DFT results

According to r2SCAN meta-GGA, Cd substituting for Ag (site 3 of 4) in Ag2WO4 in Pnnm (1 in 16) has a lattice parameter a of 6.255 Å, a b-axis lattice constant of 10.08 Å, a lattice parameter c of 11.93 Å, an average of the 2 shortest interatomic distances from the doping site of 2.175 Å and a change in cell volume per atom of -0.639 %.
At the r2SCAN meta-GGA level, Y₃C in Immm shows a lattice parameter a of 3.614 Å, a b-axis lattice constant of 5.017 Å, a lattice parameter c of 11.42 Å, a density ρ of 4.472 g/cm3, a nearest-neighbor distance averaged over all atoms of 2.482 Å and an average nearest-neighbor distance around Y (CN = 2) of 2.485 Å.
At the DFT (PBEsol) level, InGaZnO₄ in R3m shows a lattice parameter a of 3.315 Å and a lattice parameter c of 25.75 Å.
At the r2SCAN meta-GGA level, Pt_Pd (8-fold site) in MgY₂Pd₃Al₄ in P4̄m2 (1 in 12) shows a lattice parameter a of 4.117 Å, a lattice parameter c of 11.22 Å, an average of the 8 shortest interatomic distances from the doping site of 2.768 Å and a change in cell volume per atom of -0.220 %.
At the r2SCAN meta-GGA level, Ta₅VSn₂ in P4̄m2 shows a lattice parameter a of 5.263 Å and a lattice parameter c of 5.205 Å.
At the r2SCAN meta-GGA level, Ga substituting for Si (site 1 of 3) in Nb2W3Si3C8 in P3m1 (8.33% Ga) shows a lattice parameter a of 3.183 Å, a lattice parameter c of 22.42 Å, an average of the 4 shortest interatomic distances from the doping site of 2.046 Å and a change in cell volume per atom of 0.433 %.
At the DFT (PBEsol) level, Mg_In in Au₃InBi₂ in C2/m (1 in 6) shows a lattice parameter a of 7.681 Å, a b-axis lattice constant of 13.58 Å, a lattice parameter c of 5.514 Å, an average of the 6 shortest interatomic distances from the doping site of 2.820 Å and a change in cell volume per atom of -0.288 %.
At the r2SCAN meta-GGA level, Se_V in zircon-type ScVO₄ (1 in 6) shows a lattice parameter a of 6.785 Å, a lattice parameter c of 6.154 Å, an average of the 4 shortest interatomic distances from the doping site of 1.765 Å and a change in cell volume per atom of 0.729 %.
At the r2SCAN meta-GGA level, Ru_Y (17-fold site) in YSi₃ in I4/mmm (1 in 8) shows a lattice parameter a of 7.144 Å, a lattice parameter c of 10.92 Å, an average of the 17 shortest interatomic distances from the doping site of 3.251 Å and a change in cell volume per atom of -1.304 %.
According to r2SCAN meta-GGA, Ga₃S₄ in I4₁/amd has a lattice parameter a of 7.214 Å and a lattice parameter c of 10.25 Å.
According to r2SCAN meta-GGA, VFe₁₄Ir in Cmmm (remark: doubtful) has a lattice parameter a of 5.773 Å, a b-axis lattice constant of 8.221 Å and a lattice parameter c of 8.133 Å.
At the r2SCAN meta-GGA level, Bi substituting for Sb in NbSiSb in P4/nmm (1 in 8) shows a lattice parameter a of 3.665 Å, a lattice parameter c of 8.240 Å, an average of the 9 shortest interatomic distances from the doping site of 3.070 Å and a change in cell volume per atom of 0.861 %.
According to r2SCAN meta-GGA, Ca₂Mg₃Au₂Ga in Cm has a lattice parameter a of 10.45 Å, a b-axis lattice constant of 4.380 Å, a lattice parameter c of 7.930 Å, a density ρ of 5.644 g/cm3, a nearest-neighbor distance averaged over all atoms of 2.807 Å and a conventional unit cell angle β of 91.28 degrees.
According to HSE06 hybrid DFT, NaIrS2 in P-3m1 has a lattice parameter a of 3.625 Å, a lattice parameter c of 6.293 Å, a density ρ of 6.477 g/cm3, a nearest-neighbor distance averaged over all atoms of 2.516 Å and a closest atom–atom distance of 2.392 Å.
According to r2SCAN meta-GGA, PdNiGeSi in Pmc2₁ has a lattice parameter a of 3.412 Å, a b-axis lattice constant of 5.968 Å, a lattice parameter c of 5.499 Å, a density ρ of 7.884 g/cm3, a nearest-neighbor distance averaged over all atoms of 2.363 Å and a closest atom–atom distance of 2.317 Å.
At the r2SCAN meta-GGA level, CsZnAs in P6₃/mmc shows a lattice parameter a of 4.251 Å and a lattice parameter c of 11.82 Å.
At the r2SCAN meta-GGA level, Nb₆InS₈ in P3 shows a lattice parameter a of 9.711 Å and a lattice parameter c of 3.367 Å.
At the r2SCAN meta-GGA level, Se_As in In₂GaP₂As in P3̄m1 (1 in 4) shows a lattice parameter a of 3.833 Å, a lattice parameter c of 9.521 Å, an average of the 6 shortest interatomic distances from the doping site of 2.856 Å and a change in cell volume per atom of 0.463 %.
According to r2SCAN meta-GGA, RuRh2Pt6 in C2/m has a lattice parameter a of 8.707 Å, a b-axis lattice constant of 3.893 Å and a lattice parameter c of 8.247 Å.
According to DFT (PBEsol), ordered Rb₀.₅Na₀.₅PbSb in Cm has a lattice parameter a of 7.852 Å, a b-axis lattice constant of 4.554 Å, a lattice parameter c of 11.97 Å, a density ρ of 5.946 g/cm3, a nearest-neighbor distance averaged over all atoms of 3.119 Å and an average nearest-neighbor distance around Na (CN = 7) of 3.305 Å.
At the r2SCAN meta-GGA level, Hf_Nb in palmierite-type Ba₃Nb₂O₈ (1 in 4) shows a lattice parameter a of 6.079 Å, a lattice parameter c of 21.45 Å, an average of the 4 shortest interatomic distances from the doping site of 1.935 Å and a change in cell volume per atom of 1.012 %.
According to DFT (PBEsol), orthorhombic InS has a lattice parameter a of 4.359 Å, a b-axis lattice constant of 10.70 Å and a lattice parameter c of 3.951 Å. Measurements on InS (Pnnm) find a = 4.451, b = 10.65, c = 3.946 Å (orthorhombic, single crystal, 275 K, single-crystal X-ray diffraction, on the paper's own axes).
According to DFT (PBEsol), Fe₅Si₃ in Im3̄m has a lattice parameter a of 5.482 Å.
According to r2SCAN meta-GGA, GaAl₂As₂Sb in Imm2 has a lattice parameter a of 4.128 Å, a b-axis lattice constant of 12.38 Å and a lattice parameter c of 5.827 Å.
At the DFT (PBEsol) level, Co_As (5-fold site) in Y₂Ni₄GeAs₃ in P4̄m2 (8.33% Co) shows a lattice parameter a of 4.022 Å, a lattice parameter c of 9.530 Å, an average of the 5 shortest interatomic distances from the doping site of 2.328 Å and a change in cell volume per atom of -0.207 %.
According to r2SCAN meta-GGA, VPd₅Au₂ in I4/mmm has a lattice parameter a of 3.967 Å and a lattice parameter c of 15.52 Å.
At the DFT (PBEsol) level, Ru substituting for Ta in double perovskite Sr2AlTaO6 in Fm-3m (1 in 4) shows a lattice parameter a of 7.746 Å, an average of the 6 shortest interatomic distances from the doping site of 1.945 Å and a change in cell volume per atom of -0.890 %.
According to r2SCAN meta-GGA, Nb_Mo in A15 Mo₃Ge (1 in 24) has a lattice parameter a of 4.941 Å, an average of the 14 shortest interatomic distances from the doping site of 2.880 Å and a change in cell volume per atom of 0.429 %.
According to r2SCAN meta-GGA, FrK₂As in Fm3̄m has a lattice parameter a of 8.377 Å, a density ρ of 4.250 g/cm3, a nearest-neighbor distance averaged over all atoms of 3.627 Å and a closest atom–atom distance of 3.627 Å.
At the r2SCAN meta-GGA level, Rb₂LiInF₆ in Fm3̄m shows a lattice parameter a of 8.381 Å.
At the DFT (PBEsol) level, Fe_Co (site 2 of 4) in Mn₃Co₇Pt₂ in Pm (1 in 14) (remark: doubtful) shows a lattice parameter a of 5.076 Å, a b-axis lattice constant of 3.527 Å, a lattice parameter c of 8.014 Å, an average of the 12 shortest interatomic distances from the doping site of 2.513 Å and a change in cell volume per atom of 0.236 %.
At the DFT (PBEsol) level, CaHfAg₂Sb₄ in P4mm shows a lattice parameter a of 4.252 Å and a lattice parameter c of 10.12 Å.